Computed values

mullite-type Bi2Ga4O9 / BEEF-vdW / computed bandgap energy: 2.96 eV; vs experiment: band gap 2.75 eV (powder)
zircon-type lutetium(III) phosphate / LAK / ΔEf: -3.27 eV/atom; vs experiment: formation enthalpy -3.378 eV/atom (powder, 298.15 K, oxide-melt solution calorimetry)
lanthanum hexaboride (LaB6) (Pm-3m, No. 221) / HSE06+D3 / unit-cell parameter a: 4.102 Å; vs experiment: a = 4.157 Å (cubic hexaboride, 300 K, powder XRD)
BaS2Sn (P2_1/c, No. 14) / r2SCANh / computed minimum direct band gap: 2.53 eV; vs experiment: band gap 2.4 eV (monoclinic)
HfAu3 (Pmmn) / r2SCAN+D3 / mean atomic volume: 17.7 Å³ per atom
rutile cobaltous fluoride / BEEF-vdW / ΔEf: -1.91 eV/atom; vs experiment: formation enthalpy -692 kJ/mol, or -2.39 eV/atom (298 K)
CaC2-type barium dicarbide / r2SCAN+D4 / unit-cell parameter a: 4.363 Å / c: 7.229 Å; vs experiment: a = 4.4, c = 7.06 Å (C11 type)
cuprous hydride (CuH) (P6_3mc, No. 186) / B3LYP / unit-cell parameter a: 2.907 Å / c: 4.677 Å; vs experiment: a = 2.899, c = 4.623 Å (wurtzite)
cubic cobaltosic oxide / rVV10 (remark: without LO-TO splitting) / ω_max(Γ): 621 1/cm; vs experiment: highest zone-centre phonon 688 cm⁻¹ (cubic spinel, powder, Raman spectroscopy)
A15 Cr3Ga (Pm-3n, No. 223) / LAK / ΔEf: 0.01 eV/atom; vs experiment: formation enthalpy -47.2 kJ/mol (powder, 298 K, direct synthesis calorimetry)
B1 lithium chloride, on the r2SCAN structure / HSE06 / computed bandgap energy: 7.78 eV; vs experiment: optical gap 8.6 eV (lowest absorption peak)
Sm2Ti2O5S2 (I4/mmm), on the r2SCAN structure / B3LYP (remark: 4f levels left out) / computed minimum direct band gap: 2.25 eV; vs experiment: band gap 2.0 eV (approximate value)
Ag2VI3O11 (Pbca) / r2SCAN0 / computed bandgap energy: 3.52 eV
α-elemental tin (Fd-3m, No. 227) / LAK / unit-cell parameter a: 6.738 Å; vs experiment: a = 6.46 Å (gray tin, diamond, 298 K)
Cu2MgS4Si (Pmn2_1, No. 31) / r2SCAN-L / unit-cell parameter a: 7.530 Å / cell length b: 6.416 Å / c: 6.177 Å; vs experiment: a = 7.563, b = 6.448, c = 6.179 Å (single crystal, single-crystal X-ray diffraction, on the paper's own axes)
orthorhombic lithium indium disulfide / LDA / unit-cell parameter a: 6.810 Å / cell length b: 7.912 Å / c: 6.404 Å; vs experiment: a = 6.887, b = 8.05, c = 6.474 Å (diffraction, on the paper's own axes)